Simulation summary

Formula, Symmetry, Case, Method, Cell volume per atom [Å³ per atom], expt.
1T-stannic selenide, P-3m1, (0001) in-plane biaxial strain of -1.2%, PET-OMAD-S+D3(BJ) (machine-learned potential), 23, unstrained SnSe2 (P-3m1): volume = 25.73 Å³/atom (diffraction)